Calculated properties

Q: What does GW (G0W0@PBE) give for SnSiO4 in F-43m?
A: The computed E_gap is 6.09 eV.

Task: estimate the GGA-PBEsol result for IrCo3Si4 in R3 (+1.5% shear strain between [0001] and [1-100]).
Answer: computed E_gap 0.00 eV

Q: What does HSE03 give for BeSiAs2 in R3m, No. 160?
A: The computed E_gap is 0.48 eV.

Q: What does HSE06@PBE give for an ultrathin sheet of gallium sulfide GaS (on the lattice of GaSe)?
A: The computed E_gap is 2.43 eV.

Q: What does PW91 give for the magnesium zinc cadmium oxide MgZn3Cd2O6 in Cm, No. 8 (+1% biaxial strain in the (100) plane)?
A: The computed E_gap is 0.66 eV.

Task: estimate the HSE06@PBE result for Na2Li2TeSe3 in P3m1, No. 156.
Answer: computed E_gap 0.77 eV

Task: estimate the optB88-vdW result for In5P3Bi2 in I-4m2, No. 119 (on the lattice of In5P3Sb2).
Answer: computed E_gap 0.00 eV

Task: estimate the B3PW91 result for WMoS2Se2 in P-6m2, No. 187 (+3% biaxial strain in the (0001) plane).
Answer: computed E_gap 0.81 eV
Measurements on WMoS2Se2 (alloy, P63/mmc) find an optical gap of 1.74 eV (nanostructure, UV-Vis absorbance).

Q: What does r²SCAN give for MoSnTe4 in P-6m2?
A: The computed E_gap is 0.00 eV.

Task: estimate the GGA-PBEsol result for Nb2W2Mo3 in R3m (at 20 GPa).
Answer: computed E_gap 0.00 eV

Task: estimate the GGA-PBEsol result for ordered In0.5Sc0.5N in P3m1, No. 156 (P3m1 order with 38% unlike pairs).
Answer: computed E_gap 1.06 eV

Task: estimate the HSE03 result for Sr2ZrTiO6 in P4mm.
Answer: computed E_gap 3.21 eV